First-principles data

Compound & Symmetry & Case & Functional & Remark & Result & experimental value \\
\hline
Na2AgCuO4 & P-1 & N substituting for O (site 2 of 2), 1 in 12 & PBE0 & - & theoretical largest energy gap near the Fermi level 2.960 eV; theoretical gap between the highest occupied and lowest unoccupied levels 2.960 eV; total spin magnetic moment of the cell 1 μ_B; largest on-site spin moment 0.729 μ_B & - \\
Sn$_{2}$Cu$_{3}$Ag$_{3}$ & Pmm2 & -0.75% biaxial strain in the (100) plane, indexed on the ordered cell & r2SCAN meta-GGA & - & DOS near E$_{F}$ (about ±0.4 eV) 0.242 states/eV per atom & - \\
SiGe & P2$_{1}$/m & S replacing Ge (next to 3 Ge and 1 Si), +2% equibiaxial strain in (001) ∥ cubic {110}, replacing 1 in every 16 & r2SCAN meta-GGA & - & theoretical gap between the highest occupied and lowest unoccupied levels 0.000 eV & - \\
PbCd(11$\bar{2}$0) slab & P$\bar{6}$m2 & film 5.1 angstroms in thickness & PW91 & doubtful & DOS near E$_{F}$ (about ±0.2 eV) 0.500 states/eV per atom & - \\
ScGeBiTe$_{4}$ & R3m & - & r2SCAN+rVV10 & - & harmonic mean of the directional hole effective masses 0.334 m0 & - \\
ZnAlInO$_{4}$ & R3m & - & HSEsol & - & theoretical band gap E$_{g}$ 3.36 eV & - \\
marcasite-type FeP$_{2}$ & Pnnm & - & DFT (PBEsol) & - & ΔE$_{f}$ -0.68 eV/atom & formation enthalpy -46 kcal/mol (298 K) \\
Sn$_{4}$Au$_{4}$Sc$_{3}$Lu & P$\bar{4}$3m & - & PET-OMAD-S (machine-learned potential) & - & speed of sound (shear waves, polycrystal) 2.075 km/s; elastic-constant Debye temperature T$_{D}$ 244.9 K & - \\
GaIn$_{2}$Al$_{2}$P$_{5}$ & Pm & neutral In vacancy defect (site 4 of 4), 40-site supercell & DFT (PBE) & - & mean radial displacement of the defect's first coordination shell (positive outward) -0.091 Å; max. displacement of host atoms 0.324 Å & - \\
Cd$_{2}$MgO$_{3}$(11$\bar{2}$0) slab & P3m1 & film 5.2 angstroms in thickness & HSE06 hybrid DFT & - & theoretical minimum direct band gap 2.560 eV & - \\
Ta$_{3}$HfC$_{4}$ & R$\bar{3}$m & neutral N at an interstitial site, 32-atom supercell at +3% (111) epitaxial strain & DFT (PBE) & - & max. displacement of host atoms 0.458 Å & - \\
TiBr3 & - & sheet & DFT (PBEsol) & - & largest on-site spin moment 0.788 μ_B & - \\
Ti$_{2}$HfN$_{2}$O(110) slab & I4mm & film 8.7 angstroms in thickness & DFT (PBE) & - & WF 2.29 eV & - \\
AlSc$_{3}$N$_{4}$ & C2/m & - & DFT (PBEsol) & - & V/N 10.5 Å^3/atom & - \\
Nb4As3P & Cm & (010) surface, 8.5 Å film & WC & - & DOS near E$_{F}$ (about ±0.2 eV) 0.669 states/eV per atom & - \\
alpha-TiNBr & Pmmn & two-dimensional (2D) nanosheet, 1L nanosheet & DFT-LDA & - & valence band maximum below the vacuum level 6.36 eV & - \\
Ti$_{4}$Zr$_{3}$N$_{7}$ & C2/m & neutral Zr antisite on the Ti site (site 1 of 2), 42-site supercell & r2SCAN meta-GGA & - & DOS near E$_{F}$ (about ±0.4 eV) 0.395 states/eV per atom & - \\
AlScP$_{2}$(11$\bar{2}$0) slab & P3m1 & film 4.0 angstroms in thickness & DFT (PBEsol) & - & surface energy σ 0.77 J m-2 & - \\
K2LiP & Cmcm & - & DFT-LDA & - & theoretical band gap E$_{g}$ 1.06 eV & - \\
AuRbI$_{2}$Br & P$\bar{1}$ & - & DFT (PBEsol) & - & V/N 37.0 Å^3/atom & - \\
RbCsO$_{2}$(100) slab & Imm2 & film 4.2 angstroms in thickness & HSE06@PBE & - & valence band maximum below the vacuum level 3.23 eV & - \\
TlCsClBr & P4mm & - & DFT (PBE) & - & theoretical largest energy gap near the Fermi level 2.944 eV; theoretical gap between the highest occupied and lowest unoccupied levels 2.944 eV & - \\
W4S3Te5 & P3m1 & neutral S vacancy (site 2 of 3), 48-atom cell, from the pure elements & MACE-MPA-0 (machine-learned potential) & doubtful: it includes the strain energy of another functional's geometry & defect formation energy 3.45 eV & - \\
GaCu$_{2}$Sr & R$\bar{3}$m & - & DFT (PBEsol) & - & ΔE$_{f}$ -0.25 eV/atom & - \\
Co$_{2}$Mn(0001) slab & P$\bar{3}$m1 & film 17.6 angstroms in thickness & WC & doubtful & DOS near E$_{F}$ (about ±0.2 eV) 1.570 states/eV per atom & - \\
Cu3Au-type InNi$_{3}$ & - & neutral N at an interstitial site, 32-atom simulation cell, Ni-rich chemical potentials & MACE-MPA-0 (machine-learned potential) & - & defect formation energy -0.60 eV & - \\
GaInTe$_{5}$(100) slab & I$\bar{4}$ & film 15.9 angstroms in thickness & RPBE & - & electron affinity χ 4.31 eV & - \\
TiSiN2O & P1 & neutral Si-on-Ti antisite, 30-atom cell & DFT (PBE) & - & theoretical largest energy gap near the Fermi level 2.433 eV; theoretical gap between the highest occupied and lowest unoccupied levels 2.433 eV & - \\
Ge$_{2}$Sc$_{3}$SbSe$_{4}$Te$_{4}$ & C222 & - & DFT (PBE) & - & ΔE$_{f}$ -0.73 eV/atom & - \\
galena (PbS) & Fm-3m & - & rVV10 & - & V/N 27.4 Å^3/atom & volume 25.98 Å³/atom (200 K, diffraction) \\
LaTeF(100) slab & P4/nmm & film 4.3 angstroms in thickness & DFT (PBEsol) & - & mean NN distance 2.697 Å; extent of the slab's atomic coordinates along the surface normal 3.685 Å; shortest nearest-neighbor distance 2.494 Å & - \\
body-centered tetragonal In(110) slab & - & film 21.9 angstroms in thickness & DFT (PBE) & - & surface energy σ 0.35 J m-2 & In (I4/mmm): mean surface energy 0.63 J/m² (generally measured just below the melting point) \\